{"formula": "MgZnO2", "sg": "P3m1", "xc": "LDA", "unit-cell parameter a [Å]": 3.230, "c lattice constant [Å]": 20.30}
{"formula": "rhombohedral NiBr2 (nickel bromide)", "sg": "R-3m", "case": "two-dimensional (2D) nanosheet, number of layers: 2", "xc": "HSE03", "calculated band gap [eV]": 3.00, "measured": "NiBr2 (R-3m): band gap = 3.4 eV (film, 1 layer, 6 K, constant-current STS)"}